DFT results

Calculations on NaCl-type calcium selenide with r2SCAN yield a directionally averaged hole effective mass (harmonic mean) of 0.431 m₀.

Calculations on Sc2YN3 in P-3m1 (-1.6% (0001) biaxial strain) with PBE yield an E(ε) − E(0) of 8.967 meV per atom and a mean biaxial stress (tension positive) of -7.127 GPa.

With PBEsol, we obtain for TiNbN2 in P4/mmm (+1% (100) biaxial strain) a c-axis length of 4.347 Å, a calculated density of 6.962 g/cm^3, an average distance from each atom to its closest neighbor of 2.152 Å, a min. N–1NN distance of 2.152 Å, a maximum first-shell bond length around nitrogen of 2.174 Å and a strain along the (100) plane normal of -0.677 %.

With revPBE, we obtain for an isolated sheet of niobium diselenide (in the MoSe2 lattice) (remark: without LO-TO splitting) a highest phonon wavenumber at q = 0 (without LO–TO splitting) of 308 cm^-1.

With LDA, we obtain for Co2KSbAs in I4mm (under uniaxial strain of -0.75% in the [001] direction) an electronic density of states near the Fermi level (within about 0.2 eV) of 0.441 states/eV per atom.

Calculations on Ni2Pt in P-3m1 with LDA yield a magnetic moment of 0.51 μB per atom.

With PBEsol, we obtain for BaCaZr2O6 in Pmm2 an effective mass of electrons of 0.71 m₀.

With PBEsol, we obtain for yttrium dicarbide in I4/mmm a calculated energy band gap of 0.00 eV. Experimentally, YC2 (CaC2 type (C11a), body-centred tetragonal, I4/mmm) has a band gap of 0 eV (a metal, no gap).

Calculations on 2H-tungsten ditelluride with rev-vdW-DF2 yield an elastic stiffness c33 of 47.10 GPa, an elastic stiffness c44 of 21.19 GPa and a ν_H of 0.178.

Calculations on Nb3Hf2N5 in R-3m with PBEsol yield an atomic volume of 10.9 Å³/atom.

Calculations on beta-gallium selenide with optB86b-vdW yield a calculated energy band gap of 0.79 eV. Measurements on GaSe (P63/mmc) find a band gap of 2.0 eV.

Calculations on AlSc4YN6 in Cm with r2SCAN yield a calculated density of 4.533 g/cm^3, an average distance from each atom to its closest neighbor of 2.189 Å, a cell parameter a of 10.08 Å, a lattice parameter b of 4.559 Å, a c-axis length of 6.379 Å and a lattice parameter β (conventional cell) of 108.3 degrees.

Calculations on MoW3Se5Te3 in P3m1 with GLLB-SC (remark: doubtful) yield a directionally averaged hole effective mass (harmonic mean) of 0.754 m₀.

Calculations on AlLaPAs in P3m1 with GW (G0W0 from PBE) yield a calculated lowest direct band-gap energy E_dir of 1.101 eV.

Calculations on Cd2SeTe in R3m (-3.6% biaxial strain in (0001), no Poisson relaxation) with PBEsol yield an average distance from each atom to its closest neighbor of 2.620 Å, a min. Cd–1NN distance of 2.577 Å and a maximum first-shell bond length around cadmium of 2.748 Å.

Calculations on AlRuCo2 in Fm-3m with LAK (remark: doubtful: it includes the strain energy of another functional's geometry) yield a formation energy from the elements of -0.28 eV atom⁻¹.

With r2SCAN, we obtain for CrMgO3 in Pm-3m a magnetic moment of 0.40 μB per atom.

With PBE+U, we obtain for MnGd4NaO8 in Cmmm an atomic volume of 13.1 Å³/atom.

Calculations on corundum-type Nb2Co4O9 with PBE+U yield a magnetic moment of 0.00 μB per atom.

With PBEsol, we obtain for GaSc2YN4 in R-3m an effective mass of electrons of 0.30 m₀.

Calculations on HgCd5Te6 in P3m1 with PET-OMat-S (machine-learned potential) (remark: without LO-TO splitting) yield a highest phonon wavenumber at q = 0 (without LO–TO splitting) of 147 cm^-1.

With PET-OMat-S (machine-learned potential), we obtain for tin triphosphide in R-3m (remark: without LO-TO splitting) a highest phonon wavenumber at q = 0 (without LO–TO splitting) of 392 cm^-1.

With SevenNet-0+D3(BJ) (machine-learned potential), we obtain for ZnSn3O4 in Pmm2 (ordered, space group Pmm2, 45% unlike pairs) (remark: doubtful: it relaxed to a cell whose proportions differ from the given one's by over 8%) an energy difference ΔE with respect to the Pmm2 arrangement having 35% dissimilar-atom pairs of 0.001 meV per atom.

Calculations on MoW4N5 in P-6m2 (-2% (0001) biaxial strain) with PBEsol yield a cell parameter a of 2.789 Å, a c-axis length of 14.55 Å, a calculated density of 15.27 g/cm^3, an average distance from each atom to its closest neighbor of 2.159 Å, a min. N–1NN distance of 2.136 Å and a maximum first-shell bond length around nitrogen of 2.196 Å.

With MACE-MPA-0 (machine-learned potential), we obtain for GeSi3 in Cmcm (under uniaxial strain of +1.5% in the [001] direction) an E(ε) − E(0) of 1.792 meV per atom and a tension-positive uniaxial stress of 1.807 GPa.

With PET-OMAD-S (machine-learned potential), we obtain for Na4AgTl3 in P-4m2 a lowest ω_opt(Γ) (< 0 if imaginary) of 26.08 cm^-1.

With MEAM (force field), we obtain for CoFe5Mn in Cm a bulk modulus K of 175 GPa.

With PBEsol, we obtain for Cu4KSe3 in P4/mmm (in the KCu4S3 lattice) an average distance from each atom to its closest neighbor of 2.477 Å and an average distance from the Se site to its first coordination shell of 2.409 Å.

With AM05, we obtain for SnGe2Se3 in P-3m1 (+2% (0001) biaxial strain) an atomic volume of 23.6 Å³/atom.

Calculations on In4YN5 in I4/m (in the YSc4N5 lattice) with PBE yield a calculated lowest direct band-gap energy E_dir of 1.201 eV.

Calculations on Ga6SbAs5 in P3m1 (+3% biaxial strain in the (11-20) plane) with SevenNet-l3i5 (machine-learned potential) yield an atomic volume of 25.7 Å³/atom.

Calculations on CoPdOS in R3m (under uniaxial strain of +2.4% in the [0001] direction) with AM05 yield an E(ε) − E(0) of 8.682 meV per atom and a tension-positive uniaxial stress of 8.940 GPa.